First-principles data

W2Mo3N5 [#187], +1.6% uniaxial deformation along [0001]
functional: PBE
stress along the uniaxial loading direction (positive for tension): 8.944 GPa

Fe2CoPtB2 [#8]
functional: PBEsol
ΔHf: -0.23 eV per atom

LaGa2 [#191], (0001) in-plane biaxial strain of -0.75%
functional: PET-OMat-S (machine-learned potential)
remark: without LO-TO splitting
ω_max(Γ): 241 cm^-1

h-boron nitride, -0.8% uniaxial deformation along [0001]
functional: rev-vdW-DF2
remark: without LO-TO splitting
ω_max(Γ): 1346 cm^-1
experiment: unstrained BN (hexagonal, P63/mmc): highest zone-centre phonon = 1370 cm⁻¹ (Lorentz oscillator parameters from literature infrared data)

wurtzite GaAs [P63mc], +0.75% uniaxial strain along [0001]
functional: PW91
lowest zone-center optical phonon frequency (negative if imaginary): 57.17 cm^-1

Ga4TeSe3 [#156]
functional: PBE+D4
electron band mass: 0.08 m_0

GeSi5 [Pmma]
functional: AM05
volume: 20.5 Å³ per atom

In3GaH12 [#166]
functional: LDA
lowest zone-center optical phonon frequency (negative if imaginary): 42.95 cm^-1

Ho7Co4InGe12 [#83]
functional: PBE
ΔHf: -0.68 eV per atom

CoZnO2 [#1]
functional: rigid-ion Morse (force field)
Hill-averaged shear modulus GH: 36.08 GPa
Hill-averaged Young's modulus: 99.26 GPa
highest zone-center phonon frequency of the computed cell: 642.5 cm^-1
Poisson's ratio νH in the Hill approximation: 0.376
polycrystalline P-wave velocity: 5.739 km/s
vt (polycrystal): 2.561 km/s

B3 aluminium phosphide, (001) in-plane biaxial strain of -0.8%
functional: HSE06
calculated energy band gap: 2.29 eV
experiment: unstrained AlP (F-43m): band gap = 2.45 eV (300 K, indirect)

HfZr4N5 [#12]
functional: PBEsol
calculated density: 8.694 g/cc
mean NN distance: 2.249 Å
cell length a: 10.66 Å
lattice constant b: 3.211 Å
unit-cell parameter c: 7.868 Å
cell angle beta (conventional cell): 119.5 degrees